## PbRhSc₃SiY₃ (P6̄, hexagonal), (0001)-plane biaxial strain: -3.6%
r²SCAN results
lattice constant a: 7.422 Å
lattice constant c: 4.398 Å
density: 5.856 g/cm³
mean distance to the nearest neighbour: 2.916 Å
shortest distance from Sc to its first shell of neighbours: 2.810 Å
longest distance from Sc to its first shell of neighbours: 3.555 Å

## Pd (Fm-3m)
r²SCAN results
lattice constant a: 3.914 Å
density: 11.79 g/cm³
mean distance to the nearest neighbour: 2.768 Å
shortest distance from Pd to its first shell of neighbours: 2.768 Å
longest distance from Pd to its first shell of neighbours: 2.768 Å
expt.: a = 3.89 Å (fcc, 298 K), density 12.02 g/cm³ (at STP)

## Sr4Ni3P (Pmm2)
r²SCAN results
lattice constant a: 4.176 Å
lattice constant b: 4.526 Å
lattice constant c: 10.92 Å
density: 4.485 g/cm³
mean distance to the nearest neighbour: 2.631 Å

## CoCu (P3m1), at 2 GPa
GGA-PBEsol results
lattice constant a: 2.467 Å
lattice constant c: 8.154 Å
density: 9.466 g/cm³
mean distance to the nearest neighbour: 2.422 Å
mean distance from the Co site to its 12 nearest neighbours: 2.458 Å

## C₇H₆ClNO₂ (P1̄, triclinic)
HSE06+D3 results
lattice constant a: 3.820 Å
lattice constant b: 5.644 Å
lattice constant c: 17.29 Å
density: 1.580 g/cm³
mean distance to the nearest neighbour: 1.197 Å
shortest distance from H to its first shell of neighbours: 1.080 Å
expt.: a = 3.872, b = 5.807, c = 17.372 Å (single crystal, 293 K, single-crystal X-ray diffraction, on the paper's own axes)

## In₂Ni₃Te₂ (C2/m, monoclinic), (100)-plane biaxial strain: +1%
r²SCAN results
lattice constant a: 12.22 Å
lattice constant b: 3.992 Å
lattice constant c: 6.474 Å
density: 8.006 g/cm³
mean distance to the nearest neighbour: 2.552 Å
shortest distance from In to its first shell of neighbours: 2.672 Å

## C22H12N2O2S (P-1), at 4 GPa
rVV10 results
lattice constant a: 6.566 Å
lattice constant b: 10.09 Å
lattice constant c: 10.27 Å
density: 1.851 g/cm³
mean distance to the nearest neighbour: 1.204 Å
shortest distance from O to its first shell of neighbours: 1.457 Å
expt.: C22H12N2O2S (P-1): a = 7.175, b = 10.612, c = 10.682 Å (173.1 K, X-ray diffraction, on the paper's own axes)

## Ba₂SnZn₂ (C2/c, monoclinic)
r²SCAN results
lattice constant a: 10.83 Å
lattice constant b: 6.520 Å
lattice constant c: 8.949 Å
density: 5.677 g/cm³
mean distance to the nearest neighbour: 2.992 Å
β of the conventional cell: 103.9 °

## AlB₄Mn₃ (Pmmm, orthorhombic), (001)-plane biaxial strain: -1%
GGA-PBEsol results
lattice constant a: 2.767 Å
lattice constant b: 2.888 Å
lattice constant c: 8.164 Å
density: 5.982 g/cm³
mean distance to the nearest neighbour: 1.945 Å
shortest distance from B to its first shell of neighbours: 1.722 Å

## In₃Mn₂Ni (P4/mmm, tetragonal)
GGA-PBEsol results
lattice constant a: 3.000 Å
lattice constant c: 10.67 Å
density: 8.869 g/cm³
mean distance to the nearest neighbour: 2.744 Å
shortest distance from Ni to its first shell of neighbours: 2.676 Å
longest distance from Ni to its first shell of neighbours: 3.000 Å

## AsBiCa₂OSr₂ (I4mm, tetragonal)
r²SCAN results
lattice constant a: 4.725 Å
lattice constant c: 16.85 Å
density: 4.903 g/cm³
mean distance to the nearest neighbour: 2.762 Å
shortest distance from Sr to its first shell of neighbours: 2.551 Å
longest distance from Sr to its first shell of neighbours: 3.419 Å

## Cu5Sn (Cmmm), at 4 GPa
r²SCAN results
lattice constant a: 3.797 Å
lattice constant b: 10.74 Å
lattice constant c: 3.773 Å
density: 9.416 g/cm³
mean distance to the nearest neighbour: 2.545 Å
shortest distance from Sn to its first shell of neighbours: 2.655 Å